Computed values

Within PBE+D3(BJ), trigonal In2Ga2SSe3 in P3m1 is found to have a K0 of 30 GPa. cubic SrPb3 in Pm-3m was studied in GGA-PBE, where its K0 equals 35 GPa. rhombohedral GaAlAsSb in R3m was studied in GGA-PBE, where its K0 equals 55 GPa. trigonal Mg3P2 in P-3m1 was studied in GGA-PBE, where its K0 equals 60 GPa. Within r²SCAN, cotunnite-type SrH2 in Pnma is found to have a K0 of 40 GPa. In experiments on SrH2 (P63/mmc), the bulk modulus is 42.4 GPa (extrapolated to zero pressure from above about 7 GPa, at room temperature, by x-ray diffraction under compression, on a powder). hexagonal In3P2As in P63mc was studied in GFN1-xTB (tight binding), where its K0 equals 63 GPa. Within PET-OMat-S (machine-learned potential), Hg2Cd3S2Se3 in R3m is found to have a K0 of 46 GPa. Within PET-MAD-S 1.6 (machine-learned potential), orthorhombic PbSi3C4 in Amm2 is found to have a K0 of 169 GPa. cubic NbCo3 in Pm-3m (in the unit cell of NbIr3) was studied in PET-OMat-S (machine-learned potential), where its K0 equals 64 GPa. Within GGA-PBE, hexagonal Be in P63/mmc is found to have a K0 of 140 GPa. In experiments on it, the bulk modulus is 110 GPa (hcp). monoclinic Ni2AgCu3 in Pm was studied in PET-OMat-S (machine-learned potential), where its K0 equals 149 GPa. Within PET-OMat-S (machine-learned potential), orthorhombic VMoSi4 in Cmmm is found to have a K0 of 184 GPa. Within MACE-MPA-0 (machine-learned potential), monoclinic NaLiVO2 in Cm is found to have a K0 of 42 GPa. Within SevenNet-l3i5 (machine-learned potential), Zr3Ti3In2C2 in P-4m2 is found to have a K0 of 139 GPa. Within PET-OMat-S (machine-learned potential), trigonal Ti2NbN3 in P-3m1 is found to have a K0 of 270 GPa. Within revPBE+D3(BJ), trigonal ZnSnN2 in P3m1 is found to have a K0 of 126 GPa. Within MACE-MPA-0+D3(BJ) (machine-learned potential), TlGaS2 in P3m1 is found to have a K0 of 28 GPa. trigonal InAlN2 in P3m1 was studied in DFT-LDA, where its K0 equals 164 GPa. B2 NiAl was studied in GGA-PBEsol, where its K0 equals 174 GPa. Experiment gives NiAl (Pm-3m) a bulk modulus of 166 GPa. orthorhombic Sn3PbSeS3 in Imma was studied in GGA-PBEsol, where its K0 equals 60 GPa. monoclinic CoCu in C2/m was studied in EAM (force field), where its K0 equals 133 GPa. Within PET-OMat-S (machine-learned potential), tetragonal Zr5CN4 in I4/m is found to have a K0 of 234 GPa. HfZr2CN2 in P3m1 was studied in MACE-MPA-0 (machine-learned potential), where its K0 equals 259 GPa. body-centered cubic Li was studied in DFT-LDA, where its K0 equals 16 GPa. As measured, Li (Im-3m) has a bulk modulus of 11.402 GPa (bcc, 298 K, annealed).